Simulation summary

Mn on Si's site in 4H-SiC (P63mc) (4H polytype, quasi-cubic (k) Si site, charge -2, 5 unpaired electrons, no free-carrier scattering, averaged over directions) was studied in HSE06 (partly with r²SCAN force constants) + T-matrix and Boltzmann transport (remark: the same calculation in r2SCAN missed its lab check on dopants that give free carriers; the defect's scattering is probably a little low; leaves out scattering by the defect's spin or reorientation), where its lattice thermal conductivity at 300 K for a defect concentration of 1 × 10¹⁷ cm⁻³ equals 469 W/(m·K), its lattice component of the thermal conductivity at 300 K with 1 × 10¹⁸ defects per cm³ equals 453 W/(m·K), its lattice thermal conductivity κ_l (300 K, 1e19 defects/cm³) equals 374 W/(m·K), its lattice thermal conductivity at 300 K for a defect concentration of 1 × 10²⁰ cm⁻³ equals 220 W/(m·K) and its k_L (300 K, defect conc. 1e21 cm⁻³) equals 99.4 W/(m·K).
Within PBE0-D3(BJ)//ωB97X-D3(BJ), the gas-phase dissociation Mg(tBu)Cl → MgCl + tBu (remark: not checked against measurements) is found to have a bond dissociation energy at 0 K of 1.83 eV.
Within DD-RSH-CAM, interstitial Mo (Mo_i) in alpha-As2Se3 (remark: a lower state may be missing; less sure for a partly filled d or f shell; a charge may not be stable; this method missed its lab check) is found to have a (-1/0) thermodynamic transition level above the valence band edge of 1.56 eV, a (-1/0) thermodynamic transition level below the conduction band edge of 0.62 eV, a (-2/-1) thermodynamic transition level above the valence band edge of 1.59 eV and a (-2/-1) thermodynamic transition level below the conduction band edge of 0.60 eV.
Within transition-state theory on r²SCAN+rVV10, RuO4 adsorbed on a full inhibitor layer of benzaldehyde (bound by benzaldehyde → C7H5O* + ½ H2; 2.5 per nm²), less one molecule per cell, on Ru(0001) (clean surface) (1.57 nm² cell, gas at 10 Pa) (remark: not checked against measurements; the adsorbed precursor has a lower state, perhaps behind a barrier; with estimated vibrations) is found to have a log10 of the equilibrium site occupancy (fraction of sites) by the intact molecule at 250 °C, neglecting reactions of 0.0.
Within DFT-r2SCAN, β-BW (Cmcm) (axes c < a < b) is found to have an a-axis length of 3.161 angstrom, a b of 8.458 angstrom and a c lattice constant of 3.095 angstrom. In experiments on it, a = 3.135, b = 8.454, c = 3.066 Å (on the paper's own axes).
the reaction OH* → H* + O* on Si-terminated PtSi(011) (axes b < a < c) was studied in harmonic transition-state theory on r²SCAN+rVV10//rev-vdW-DF2 (remark: the same calculation in rev-vdW-DF2 missed its lab check on barriers; the surface itself rearranges), where its 300 °C reverse rate constant per site at unit coverages, log10(k/s⁻¹) equals 2.0.
the gas-phase dissociative electron attachment e⁻ + HfCp2Br → HfCpBr⁻ + Cp was studied in PBE0-D3(BJ)//ωB97X-D3(BJ) (remark: not checked against measurements), where its 0 K thermochemical threshold energy equals 3.91 eV.
the 180° (100) domain wall of tetragonal PbTi0.500Hf0.500O3 (one random arrangement of 180 sites) was studied in r²SCAN+rVV10, where its a-axis lattice parameter (single domain) equals 4.002 angstrom and its single-domain lattice constant c equals 4.157 angstrom.
Within PBEsol ΔSCF on r²SCAN+rVV10 geometries, a surface Ir atom (bonded to 9 Ir, and to Cl and Al of the adsorbate; 0.1 Å above the adsorbate-free surface's top heavy atom) beside the adsorbed product of the step AlCl3 → AlCl2* + Cl* on bare Ir(111) slab (coverage 0.98 per nm²) (remark: its lab check passed, but had no case like this; the product may have lower forms) is found to have an Ir 4f7/2 core-electron binding energy (CEBE) from E_F on a scale anchored to one measured line of 60.53 eV and an Ir 4f7/2 chemical shift referenced to the substrate's own Ir 4f7/2 line of -0.28 eV.
a free-standing Hf0.5Zr0.5O2 slab (parent phase: polar orthorhombic Pca21, orientation: (011), cation layers: 8) (polar axis c, Hf and Zr in alternate planes, with 3 H2O taken up on each face and 1 × (H⁺ taken off on the positive face and H⁺ added on the negative face) per 37 Å² cell) was studied in LDA on r²SCAN+rVV10 geometries (remark: not checked against measurements; rough, as the bare film leaves this phase), where its ΔE_ads per cell for H2O on the clean film (negative for exothermic adsorption) equals -9.267 eV.
C (Fd-3m) (in tension along [110], other stresses relaxed) was studied in DFT-r2SCAN, where its minimum acoustic wave modulus ρv_min² (12.5% strain in tension) equals 279.7 GPa and its minimum acoustic wave modulus ρv_min² (17.5% strain in tension) equals 115.7 GPa.
Within r²SCAN+rVV10, one Ar atom in a-SiO2 (1 OH per 6 Si, Si36O75H6 supercell) (at one cell's bottleneck, in a ring of 7 Si and 7 O atoms, centred 2.17 Å from the nearest atom of the undisturbed glass, closest contact Ar to O 2.69 Å) (remark: not checked against measurements; the glass is a bond-switching model) is found to have a permeation activation energy E_P (maximum along the most favorable pathway through the glass, measured from the free gas) of 0.89 eV, a percolation barrier for diffusion through the glass, measured from the deepest site of 1.15 eV and a ΔE_ZPE for the barrier to permeation of 0.02 eV.
MoO2Br2 adsorbed on bare Pt(111) (1.07 nm² cell, gas at 10 Pa) was studied in transition-state theory on rev-vdW-DF2//r²SCAN+rVV10 (remark: this method missed its lab check on desorption; its electronic state is in doubt; the adsorbed molecule has a nearly broken bond), where its log10 of the equilibrium site occupancy (fraction of sites) by the intact molecule at 250 °C, neglecting reactions equals -0.1.
the 8-formula-unit SrTiO3 perovskite supercell with 1 Zr substituted for Ti (stress-free, space group R3, pseudocubic axes a ≤ b ≤ c) was studied in PBEsol on r²SCAN+rVV10 geometries (remark: not checked against measurements), where its mean Z*_aa(Zr) equals 6.59 e, its average Born dynamical charge of Zr along b equals 6.59 e, its site-averaged BEC of Zr along c equals 6.59 e, its mean Z*_aa(O) equals -3.06 e, its average Born dynamical charge of O along b equals -3.06 e and its site-averaged BEC of O along c equals -3.06 e.
the gas-phase reaction Mo(OMe)5 → Mo(OMe)4 + OMe was studied in CCSD(T)//PBE0-D3(BJ) (remark: not checked against measurements; a ground state's spin is unsure), where its reaction enthalpy for bond cleavage at 298 K equals 310.7 kJ/mol.
Within ωB97X-D3(BJ), gaseous AlEt2Cl⁺ (doublet, cation of: chlorodiethylaluminium) is found to have a net atomic charge of aluminum in the Hirshfeld scheme of 0.67 e, a least positive Hirshfeld charge on one ethyl ligand of 0.06 e, a most positive Hirshfeld charge on one ethyl ligand of 0.38 e, a net atomic charge of chlorine in the Hirshfeld scheme of -0.10 e, a Hirshfeld N_α − N_β for the Al atom of 0.12 and a lowest Hirshfeld spin population on one ethyl ligand of 0.15.